First-principles data

Task: estimate the EAM (force field) result for PtPd (I41/amd).
Answer: cell volume per atom 14.7 Å³/atom

Task: estimate the r2SCAN result for cubic YScPdCu (F-43m).
Answer: cell volume per atom 19.4 Å³/atom

Q: What does r2SCAN+D3(BJ) give for W2Mo2S7Se (P3m1)?
A: The cell volume per atom is 18.2 Å³/atom.

Task: estimate the optB88-vdW result for Sc2InGaN4 (P3m1) (+1.6% uniaxial strain along [0001]).
Answer: cell volume per atom 14.2 Å³/atom

Q: What does BEEF-vdW give for tetragonal MgCuAgSiSe4 (I-4)?
A: The cell volume per atom is 24.7 Å³/atom.

Q: What does rMS-RPBEl give for tetragonal Sc3MoRu2 (P4/mmm)?
A: The cell volume per atom is 17.3 Å³/atom.

Task: estimate the PET-OMat-S+D3(BJ) (machine-learned potential) result for rhombohedral SrCdAsI (R-3m) (-1% biaxial strain parallel to (0001)).
Answer: cell volume per atom 31.5 Å³/atom

Task: estimate the PBEsol result for L12 TiPd3 (+1% biaxial strain parallel to (001)).
Answer: cell volume per atom 14.6 Å³/atom
When unstrained TiPd3 (Pm-3m) is measured, the volume is 13.94 Å³/atom (diffraction).

Q: What does HSE06+D3(BJ) give for monoclinic SOCl2 (P2_1/m) (at 2 gigapascals)?
A: The cell volume per atom is 21.0 Å³/atom.

Task: estimate the rVV10 result for orthorhombic Sb2Se3 (Pnma) (+1% uniaxial strain along [001]).
Answer: cell volume per atom 28.9 Å³/atom
In the lab, unstrained Sb2Se3 (Pnma) shows a volume of 27.09 Å³/atom (diffraction).

Task: estimate the r2SCAN+D3(BJ)-ATM result for tetragonal Ru4Zn2GaGe (P4/mmm).
Answer: cell volume per atom 13.3 Å³/atom

Task: estimate the PBEsol result for NaGaPbO4 (I-4).
Answer: cell volume per atom 16.6 Å³/atom

Q: What does r2SCAN give for tetragonal Ti2Ni (I4/mcm)?
A: The cell volume per atom is 14.7 Å³/atom.
In the lab, Ti2Ni (Fd-3m) shows a volume of 14.94 Å³/atom (diffraction).

Task: estimate the MS-B86bl result for ZrAuLi (I4mm).
Answer: cell volume per atom 17.7 Å³/atom

Q: What does HSE06 give for orthorhombic Nb3MoW (Cmcm)?
A: The cell volume per atom is 16.8 Å³/atom.

Task: estimate the r2SCAN+D3(BJ) result for orthorhombic W2Ru (Cmmm).
Answer: cell volume per atom 15.1 Å³/atom

Q: What does r2SCAN+D3(BJ) give for YNbO4 (Cmmm)?
A: The cell volume per atom is 13.2 Å³/atom.
In the lab, YNbO4 (C2/c) shows a volume of 12.22 Å³/atom (diffraction).

Task: estimate the PBEsol result for β-Sn (+1% biaxial strain parallel to (110)).
Answer: cell volume per atom 27.2 Å³/atom
Experiment gives unstrained Sn (I41/amd) a volume of 27.06 Å³/atom (298 K, diffraction).

Task: estimate the SevenNet-0 (machine-learned potential) result for cubic ordered LiTa0.75Nb0.25O3 (Im-3m).
Answer: cell volume per atom 12.5 Å³/atom

Q: What does r2SCAN+SOC give for B-Ta2O5 (C2/c) (-1.5% biaxial strain in the (001) plane)?
A: The cell volume per atom is 11.7 Å³/atom.
In the lab, unstrained Ta2O5 (Pmmm) shows a volume of 12.73 Å³/atom (diffraction).

Q: What does r2SCAN give for rhombohedral ZnSiAs2 (R3m) (at 3 gigapascals)?
A: The cell volume per atom is 20.9 Å³/atom.

Task: estimate the r2SCAN result for tetragonal Pt4NiHg (P4/mmm).
Answer: cell volume per atom 15.3 Å³/atom

Q: What does HSE06 give for Sr2BaAl (P4mm)?
A: The cell volume per atom is 45.8 Å³/atom.

Q: What does MACE-MPA-0 (machine-learned potential) give for tetragonal AgCaAsO4 (I-4)?
A: The cell volume per atom is 18.5 Å³/atom.